Simulation summary

DFT-LDA run on WMo2Se2Te4 (space group P-6m2) finished: calculated widest gap near the Fermi level = 0.550 eV, calculated gap between filled and empty levels = 0.550 eV
HSE run on TlHgAsS₃ (space group Cmce), Tl-site Cd (Cd_Tl), 12.5% Cd finished: calculated widest gap near the Fermi level = 1.080 eV, calculated gap between filled and empty levels = 0.000 eV
HSE run on KLa₂TaO₆ (space group R3), Ta-site Ti (Ti_Ta), 1 in 4 finished: calculated widest gap near the Fermi level = 3.720 eV, calculated gap between filled and empty levels = 1.040 eV, net spin moment of the cell = 1 μB, largest spin moment on one atom = 0.332 μB
HSE run on ZnIn₃AsTe₄ (space group P1), Zn-site Sb (Sb_Zn), 1 in 4 finished: calculated widest gap near the Fermi level = 0.907 eV, calculated gap between filled and empty levels = 0.000 eV
vdW-DF-cx run on BiSeO (space group I4/mmm), Se-site S (S_Se), 1 in 10 finished: calculated widest gap near the Fermi level = 0.335 eV, calculated gap between filled and empty levels = 0.335 eV
LC-ωPBE run on Li₂ClBr (space group P4̄m2) finished: calculated widest gap near the Fermi level = 11.63 eV, calculated gap between filled and empty levels = 11.63 eV
GGA-PBEsol run on Be₂Cd₅GaSe₈ (space group I222), far pair finished: calculated widest gap near the Fermi level = 0.747 eV, calculated gap between filled and empty levels = 0.135 eV
RS-DDH run on LaSF (space group P-6m2), Cl substituting for F, 1 in 18 finished: calculated widest gap near the Fermi level = 2.852 eV, calculated gap between filled and empty levels = 2.852 eV; vs measured: undoped LaSF (P4/nmm): band gap 2.71 eV (powder, diffuse reflectance)
HSE run on Mg₂V₂O₇ (space group C2/c), neutral vacant O site (Va_O) (site 3 of 4), 44-atom cell finished: calculated widest gap near the Fermi level = 2.155 eV, calculated gap between filled and empty levels = 1.639 eV, net spin moment of the cell = 2 μB
HSE run on Cu2ZnGeTe4 (space group I-42m) (remark: doubtful) finished: calculated widest gap near the Fermi level = 0.560 eV
HSE run on pyrite-type PdN₂ finished: calculated widest gap near the Fermi level = 0.200 eV, calculated gap between filled and empty levels = 0.200 eV
LAK run on Mg3Al2Si3O12 (space group Ia-3d) finished: calculated widest gap near the Fermi level = 6.331 eV, calculated gap between filled and empty levels = 6.331 eV; vs measured: band gap 8.7 eV (pyrope, 300 K, normal-incidence specular reflectance)